Simulation summary

AM05 predicts that Ac3O4Br (space group P4/mmm) has an average volume per atom of 21.7 A^3/atom.
In experiments on unstrained TiCu2Al (Fm-3m), the volume is 13.66 Å³/atom (diffraction). HSE06 gives TiCu2Al (space group Fm-3m) (+1.5% uniaxial strain along [110]) an average volume per atom of 13.6 A^3/atom.
GGA-PBEsol predicts that tetragonal Ag1 Nb1 Pt2 (space group #123) has an average volume per atom of 16.1 A^3/atom.
LDA predicts that WZrC2 (space group R-3m) has an average volume per atom of 11.1 A^3/atom.
r²SCAN predicts that rhombohedral Ru1 Si2 Zr1 (space group #166) has an average volume per atom of 15.7 A^3/atom.
r²SCAN+D3(BJ) gives cubic Mg1 O4 Y2 (space group #227) an average volume per atom of 14.2 A^3/atom.
Measurements on unstrained MgSiO3 (Pbca) find a volume of 10.43 Å³/atom (diffraction). r²SCAN gives magnesium metasilicate post-perovskite (space group #63) (ε_[010] = +1%, uniaxial) an average volume per atom of 8.2 A^3/atom.
r²SCAN predicts that hexagonal C2 Ge1 In1 Sc4 (space group #187) has an average volume per atom of 17.6 A^3/atom.
LDA gives Mo2TiTe6 (space group R-3) an average volume per atom of 24.6 A^3/atom.
As measured, Ga3PO7 (R3m) has a volume of 11.06 Å³/atom (293 K, diffraction). GGA-PBEsol gives Ga3PO7 (space group R3m) an average volume per atom of 11.1 A^3/atom.
GGA-PBEsol predicts that tetragonal Al2 Ga1 Zr1 (space group #139) (at a pressure of 5 GPa) has an average volume per atom of 16.5 A^3/atom.
optB88-vdW gives BeZnS2 (space group P-4m2) an average volume per atom of 17.1 A^3/atom.